Relaxed structures from a DFT study of Fe on Si's site in Si3N4 (P63/m)

They can include metastable forms and reference structures, such as a clean host or a free molecule. Learned potentials proposed many of the starting structures, and made any amorphous part.

A periodic cell (FeN48Si35, charge -3, atomic moments summing to 2.9 μB), relaxed in r2SCAN with forces of up to 0.17 eV/Å left:
84
Lattice="3.8028 -6.5866 5.8122 -7.6055 0 5.8122 -3.8028 -6.5866 -5.8122" pbc="T T T"
N -2.794 -8.742 -2.179
N -6.301 -6.432 -2.16
N -2.366 -4.567 -2.162
Si -3.995 -3.961 -2.131
N -1.108 -11.085 -1.014
Si -3.578 -9.283 -0.721
N -5.176 -8.567 -0.728
N -9.01 -6.8 -0.74
N -1.455 -6.763 -0.739
Si -6.217 -5.443 -0.746
Si -1.568 -5.049 -0.73
N -4.78 -4.476 -0.651
N -1.371 -1.974 -0.737
Fe -0.554 -10.426 0.731
N -7.598 -8.773 0.7
N -2.8 -8.725 0.722
N 0.04 -8.552 0.739
Si -6.003 -8.105 0.727
Si -8.981 -7.718 0.728
Si -1.366 -7.714 0.729
N -6.201 -6.387 0.735
N -2.383 -4.587 0.744
N -3.804 -2.225 0.74
Si -2.216 -1.531 0.719
Si -3.991 -3.941 0.753
N -3.817 -10.984 2.149
Si -9.212 -5.047 2.142
Si -2.408 -12.016 2.163
Si -5.389 -11.654 2.177
Si -3.577 -9.281 2.169
N -5.171 -8.554 2.183
N -8.995 -6.795 2.193
N -1.476 -6.771 2.204
Si -6.224 -5.438 2.185
Si 1.425 -5.421 2.194
Si -1.565 -5.06 2.194
N -7.577 -4.39 2.211
N -4.798 -4.446 2.193
N 0.025 -4.384 2.188
Si -7.389 -2.682 2.181
Si 0.219 -2.667 2.184
N -1.375 -1.983 2.178
N -1.067 -11.15 2.463
N -6.194 -11.184 3.614
Si -7.798 -10.509 3.594
N -7.595 -8.776 3.61
N -2.784 -8.766 3.626
Si -6.009 -8.112 3.649
Si 1.569 -8.121 3.609
Si -1.373 -7.761 3.622
Si -8.978 -7.74 3.644
N -6.182 -6.38 3.643
N 1.315 -6.423 3.598
N -2.414 -4.603 3.639
Si -3.998 -3.916 3.621
N -6.57 -2.182 3.635
N -3.803 -2.214 3.607
Si -2.218 -1.526 3.635
Si -5.17 -1.153 3.63
N -0.009 -8.813 3.676
Si -5.406 -11.635 5.121
N -3.776 -10.978 5.06
Si -3.584 -9.273 5.078
N -5.139 -8.526 5.085
N -1.433 -6.808 5.086
Si -6.192 -5.419 5.092
Si 1.392 -5.427 5.084
Si -1.588 -5.08 5.089
N -7.575 -4.383 5.108
N -4.804 -4.387 5.056
N -0.025 -4.4 5.087
Si -7.389 -2.664 5.085
N -6.158 -11.213 6.537
N -2.768 -8.784 6.538
Si -6.008 -8.07 6.54
Si -1.373 -7.757 6.535
N 1.349 -6.426 6.529
N -6.078 -6.321 6.535
N -2.432 -4.629 6.528
Si -4 -3.903 6.507
N -6.584 -2.161 6.541
N -4.797 -4.385 7.927
N -5.139 -8.529 7.993
N -1.426 -6.802 7.982

A periodic cell (FeN48Si35, charge +2, net moment 2 μB), relaxed in DD-RSH-CAM with forces of up to 0.10 eV/Å left:
84
Lattice="3.8028 -6.5866 5.8122 -7.6055 0 5.8122 -3.8028 -6.5866 -5.8122" pbc="T T T"
N -2.796 -8.749 -2.166
N -6.258 -6.4 -2.162
N -2.394 -4.6 -2.17
Si -4.013 -3.956 -2.151
N -1.061 -11.063 -0.87
Si -3.609 -9.188 -0.726
N -5.192 -8.549 -0.722
N -9.026 -6.815 -0.733
N -1.434 -6.765 -0.729
Si -6.192 -5.442 -0.723
Si -1.581 -5.033 -0.707
N -4.79 -4.436 -0.691
N -1.39 -1.975 -0.74
Fe -0.281 -10.507 0.733
N -7.605 -8.776 0.742
N -2.779 -8.761 0.725
N 0.031 -8.601 0.728
Si -6.025 -8.093 0.734
Si -8.988 -7.752 0.73
Si -1.461 -7.644 0.732
N -6.198 -6.374 0.737
Si -3.993 -3.918 0.742
N -3.802 -2.205 0.703
Si -2.217 -1.534 0.721
N -2.396 -4.597 0.751
N -3.822 -10.988 2.055
Si -2.444 -12.053 2.195
Si -3.614 -9.265 2.175
N -5.192 -8.555 2.185
N -9.01 -6.817 2.197
N -1.439 -6.771 2.195
Si -6.188 -5.434 2.186
Si 1.411 -5.4 2.192
Si -1.588 -5.046 2.205
N -7.572 -4.391 2.2
N -4.8 -4.415 2.182
Si -7.379 -2.677 2.181
Si 0.2 -2.646 2.189
N -1.387 -1.967 2.183
N -1.076 -11.073 2.317
Si -9.112 -5.11 2.257
N 0.011 -4.375 2.292
N -0.016 -8.811 3.543
N -6.196 -11.201 3.608
Si -7.798 -10.515 3.603
N -2.798 -8.773 3.617
Si -6.007 -8.089 3.643
Si 1.577 -8.134 3.615
Si -1.395 -7.763 3.618
N -6.193 -6.37 3.646
N 1.364 -6.417 3.597
N -2.432 -4.606 3.641
Si -4.018 -3.899 3.626
N -6.597 -2.172 3.633
N -3.811 -2.198 3.622
Si -2.234 -1.521 3.632
Si -5.192 -1.172 3.617
N -7.599 -8.784 3.729
Si -8.99 -7.75 3.656
Si -5.31 -11.7 5.002
N -3.769 -10.974 5.04
Si -3.58 -9.26 5.079
N -5.172 -8.552 5.096
N -1.419 -6.823 5.075
Si 1.43 -5.513 5.053
Si -6.209 -5.388 5.078
Si -1.683 -5.131 5.08
N -7.6 -4.374 5.116
N -4.817 -4.379 5.068
N -0.018 -4.408 5.093
Si -7.401 -2.658 5.089
N -6.072 -11.263 6.535
N -2.785 -8.777 6.535
Si -5.907 -7.987 6.54
Si -1.38 -7.767 6.535
N 1.401 -6.394 6.529
N -6.135 -6.303 6.538
N -2.449 -4.633 6.52
Si -4.021 -3.898 6.518
N -6.6 -2.164 6.548
N -5.175 -8.57 7.977
N -1.414 -6.807 7.978
Si -1.61 -5.092 7.954
N -4.803 -4.384 7.969
